First-principles data

monoclinic S2N2 (disulfur dinitride) (P2_1/c, No. 14)
functional: HSE
theoretical minimum direct energy gap: 3.89 eV

orthorhombic HfZr2N4 (Pnma, No. 62), temperature: 300
functional: r²SCAN
phonon thermal conductivity along the c axis at 300 K from r2SCAN Boltzmann transport calculations: 6.18 W/m-K

tetragonal Ba4Zr3O10 (I4/mmm, No. 139)
functional: G0W0 with the Bethe-Salpeter equation (from r²SCAN)
remark: estimated for the indirect exciton, with the direct one at 5.09 eV
theoretical optical gap E_opt from G_0W_0 plus the Bethe-Salpeter equation: 4.86 eV

ilmenite-type sodium niobate
functional: GGA-PBEsol
mean atomic volume: 12.8 Å3/atom
experiment: volume = 12.83 Å³/atom (diffraction)

rhombohedral Ba3Y4O9 (R32, No. 155), gap: G0W0
functional: r²SCAN with the gap of G0W0 from r²SCAN, with independent particles
largest principal refractive index in the long-wavelength limit: 1.91
single-oscillator energy E_0: 9.9 eV

orthorhombic Sr3LaMn2O8 (Amm2, No. 38)
functional: r²SCAN
G: 78 GPa
elastic modulus: 198 GPa

La2MgPdO6 (P21/c)
functional: r²SCAN
G: 76 GPa
elastic modulus: 195 GPa

YSc3O6 (Ia-3)
functional: HSE06, on the structure from r²SCANh
ε_∞ (HSE06): 3.86

rhombohedral CdAlAsSe (R3m, No. 160), carriers: electrons
functional: a model fitted to full electron-phonon transport (PBEsol, on bands fitted to HSE06's)
maximum n-type power factor (direction-averaged, from a model fitted to full matrix elements): 8.1 μW/(cm K²)

cubic InTa3N4 (Pm-3m, No. 221)
functional: r²SCAN
net magnetization: 0.00 μB per atom

NaIn (Fd-3m)
functional: r²SCAN
mass density: 4.66 g/cc
formation energy ΔE_cp relative to the most competing phases: -6 meV per atom
crystal binding energy relative to isolated atoms: 1.99 eV per atom
DOS at the Fermi level: 0.14 per eV per atom
experiment: density = 4.7 g/cm³ (B32)

triclinic AgOF (001) surface (P-1, No. 2)
functional: r²SCAN
ionisation energy: 5.44 eV

monoclinic Sc3AsTe3 (P2_1/m, No. 11)
functional: HSE
thermal-conductivity-weighted median phonon mean free path at 300 K from HSE06 BTE calculations: 36.4 nm
fraction of the scattering of heat-carrying phonons arising from four-phonon (4ph) processes in an HSE06 Boltzmann transport calculation at 300 K: 5.3 %

tetragonal CuAlGeSe4 (I-4, No. 82)
functional: r²SCAN+rVV10 with independent particles and HSE06's gap, where absorption reaches 1 per μm
remark: by direct transitions alone, 0.14 eV above the indirect gap
threshold energy hν for an absorption coefficient of 1 per micron: 2.16 eV

La2SnTe (I41/amd), temperature: 300, grain: 20
functional: HSE
fraction of the scattering of heat-carrying phonons arising from four-phonon (4ph) processes in an HSE06 Boltzmann transport calculation at 300 K: 16.5 %
thermal-conductivity-weighted median phonon mean free path at 300 K from HSE06 BTE calculations: 52.8 nm

orthorhombic RbTiTaO5 (Pnma, No. 62)
functional: HSE
theoretical minimum direct energy gap: 4.93 eV
mass density: 5.55 g/cc
formation energy ΔE_cp relative to the most competing phases: -15 meV per atom

rhombohedral SrBi2Te4 (R-3m, No. 166)
functional: HSE
theoretical minimum direct energy gap: 1.12 eV
theoretical band gap including spin-orbit coupling: 0.08 eV

monoclinic K2VS2F (P2/m, No. 10)
functional: r²SCAN
net magnetization: 0.00 μB per atom

monoclinic Ga2AlAsTe3 (Cm, No. 8)
functional: HSE
mean atomic volume: 28.8 Å3/atom

trigonal Mg2VO3 (P-3m1, No. 164)
functional: HSE
remark: without scattering by spins
HSE06 lattice thermal conductivity in the a direction at 300 K from the phonon BTE: 32.15 W/m-K
bb component of the lattice thermal conductivity tensor at 300 K (BTE with HSE06 force constants): 32.15 W/m-K
phonon thermal conductivity along c at 300 K from Boltzmann transport calculations with the HSE06 hybrid functional: 23.76 W/m-K
average isotopically pure lattice thermal conductivity at 300 K (BTE, HSE06): 31.35 W/m-K
phonon thermal conductivity in the direction of highest conductivity at 300 K from HSE06 Boltzmann transport calculations: 32.15 W/m-K

monoclinic ScO2 (scandium dioxide) (C2/m, No. 12)
functional: DD-RSH-CAM
theoretical electronic band gap: 6.71 eV

arsenopyrite-type RuSbTe
functional: r²SCAN+rVV10
LTC in the direction of easiest heat flow at 300 K from the phonon Boltzmann equation at the r2SCAN level: 19.82 W/m-K

monoclinic CrTiO4 (P2_1/c, No. 14)
functional: r²SCAN+U
mass density: 4.55 g/cc
formation energy ΔE_cp relative to the most competing phases: 50 meV per atom
DOS at the Fermi level: 0.06 per eV per atom

orthorhombic Sc4GeS3 (Cmmm, No. 65)
functional: r²SCAN
E_f: -1.84 eV per atom

Zr2Ni2In (P4/mbm)
functional: r²SCAN, from the Fermi surface
mean intraband plasma frequency: 3.47 eV

A15 V3Au (210) surface
functional: r²SCAN
WF: 4.16 eV

trigonal Ru5CuAl6 (P-3m1, No. 164), spin-orbit: if heavy
functional: r²SCAN with the coupling to phonons
γ (r2SCAN, with SOC correction if any): 12.94 mJ/(mol K²)

tetragonal Nb2W3 (I4/mmm, No. 139)
functional: r²SCAN+rVV10, for the best-conducting or the mean polarisation
remark: above a zero of ε1 at 2.29 eV that is too damped to count
lowest plasmon energy for the electric field along the most conductive direction or averaged over directions: 14.85 eV

trigonal MgGeTeO6 (P-31c, No. 163)
functional: r²SCAN
bulk modulus B: 138 GPa

Mg2TeSe (R3m)
functional: DD-RSH-CAM with spin-orbit coupling
theoretical electronic band gap: 3.05 eV

V6O11 (P-1)
functional: derived from displacements and Berry phases for the dielectric response (r²SCAN+U)
lowest IR-active phonon frequency: 124 cm^-1

In3Se4 (Fd-3m), (111) surface, another cut
functional: r²SCAN+rVV10
surface energy: 0.22 J/m2